## CsTaF3 (Pm-3m), on the lattice of CsVF3
DFT-PBEsol results
remark: doubtful: a missing or small moment may come from starting with too little spin, or none
electronic density of states near the Fermi level (within about 0.4 eV): 0.804 states/eV per atom

## rhombohedral Lu6CoO12 (lutetium cobalt oxide) (R-3, no. 148)
DFT-PBEsol results
volume per atom: 12.1 Å3/atom

## tetragonal MgZn2Se3 (magnesium zinc selenide) (I-4m2, no. 119)
DFT-PBEsol results
hole effective mass (harmonic mean over directions): 0.301 mₑ
isotropic shear modulus μ (Hill approximation): 22.48 GPa
Hill Young's modulus E_H: 59.81 GPa
c11: 97.10 GPa
c12: 29.31 GPa

## zinc blende gallium mononitride, -0.8% biaxial strain in the (001) plane
DFT-PBEsol results
volume per atom: 11.3 Å3/atom
observed: unstrained GaN (P63mc): volume 11.52 Å³/atom (diffraction)

## trigonal KSnP (potassium tin phosphide) (P3m1, no. 156)
DFT-r2SCAN results
volume per atom: 29.8 Å3/atom

## orthorhombic Cu2Se3Si (Imm2, no. 44), at 1 GPa
optB88-vdW results
volume per atom: 21.8 Å3/atom

## rhombohedral InGaZnO4 (indium gallium zinc oxide) (R3m, no. 160), -2% biaxial strain in the (0001) plane
DFT-PBEsol results
remark: without LO-TO splitting
highest Γ-point phonon frequency: 629 cm^-1

## monoclinic ordered ZnSe0.75Te0.25 (Cm, no. 8)
DFT-r2SCAN results
conduction-band effective mass: 0.13 mₑ

## hexagonal CsLiSe (cesium lithium selenide) (P-6m2, no. 187)
PET-OMAD-S (machine-learned potential) results
enthalpy of formation: -1.15 eV atom⁻¹

## orthorhombic ordered Ge0.25Si0.75 (Pmmn, no. 59), +1.5% biaxial strain in the (001) plane
DFT (LDA) results
E(ε) − E(0): 4.482 meV atom⁻¹
average of the two in-plane principal stresses (tension taken as positive): 2.345 GPa

## 1T-tantalum(IV) selenide (P-3m1, no. 164)
HSE06+D3(BJ) results
electronic density of states near the Fermi level (within about 0.2 eV): 0.374 states/eV per atom
mean magnitude of the group velocity on the Fermi surface: 7.123 10⁵ m/s

## tetragonal Al4As2NP (P-42m, no. 111)
DFT-HSE06 results
c33: 151.6 GPa
c44: 71.28 GPa
Hill-averaged Poisson ratio: 0.260
empirically predicted hardness H_V: 8.588 GPa
longitudinal sound speed in the polycrystalline material: 7.167 km s⁻¹
polycrystalline transverse sound velocity: 4.079 km s⁻¹